Calculated properties

According to r2SCAN+SOC, Zr3In2Al [P4/mmm, no. 123] has a density of states within about 0.2 eV of the Fermi level of 0.638 states/eV per atom.
At the MACE-MPA-0 (machine-learned potential) level, Pb4CdSe2Te3 [R3m, no. 160] shows a shear modulus (Hill average) of 13.75 GPa, a Young's modulus (Hill average) of 37.08 GPa, an elastic constant C11 of 56.10 GPa, an elastic constant C12 of 36.03 GPa, an elastic constant C13 of 30.99 GPa and an elastic constant C33 of 59.06 GPa.
According to HISS, LuTiSbO6 [P312, no. 149] (with the lattice vectors of LuHfSbO6) has a calculated band gap of 4.97 eV.
According to PET-OMat-S (machine-learned potential), ScIrGa2 [Cmcm, no. 63] (pressurized to 1.5 GPa) has a lowest optical phonon at the zone centre (negative if imaginary) of 72.78 cm⁻¹.
At the DFT (PBEsol) level, Cu2HfP2 [P-3m1, no. 164] (pressurized to 8 GPa) shows a lowest optical phonon at the zone centre (negative if imaginary) of 125.5 cm⁻¹.
According to TPSS, Li5Pd [P-62m, no. 189] has a volume of 16.1 Å³ per atom.
According to rev-vdW-DF2, Ti2Se [P63/mmc, no. 194] (-3.6% equibiaxial strain in (0001)) has a volume of 16.5 Å³ per atom. In experiments on unstrained Ti2Se (Pnnm), the volume is 16.46 Å³/atom (diffraction).
At the HSE06 hybrid DFT level, WGeSi [I4mm, no. 107] shows a calculated band gap of 0.00 eV.
At the HSE06 hybrid DFT level, Mo2TiS3Se3 [R3, no. 146] (with the lattice vectors of Zr2TiS3Se3) shows a magnetic moment of 0.44 μB per atom.
According to r2SCAN meta-GGA, α-beryllium oxide (remark: doubtful) has a mean lattice thermal conductivity at 300 K of 375.0 W/(m K), a lattice thermal conductivity along the c axis at 300 K of 371.2 W/(m K) and a mean lattice thermal conductivity at 300 K with a single isotope of each element of 383.9 W/(m K). In experiments on it, the thermal conductivity is 240 W/(m K) (298 K) and the thermal conductivity is 260 W/(m K) (wurtzite).
According to PBEsol+SOC, Ni6FeSb [Cmmm, no. 65] has a calculated band gap of 0.00 eV.
According to MS0, Rh4Bi4Se3S [R3] has a calculated band gap of 0.51 eV.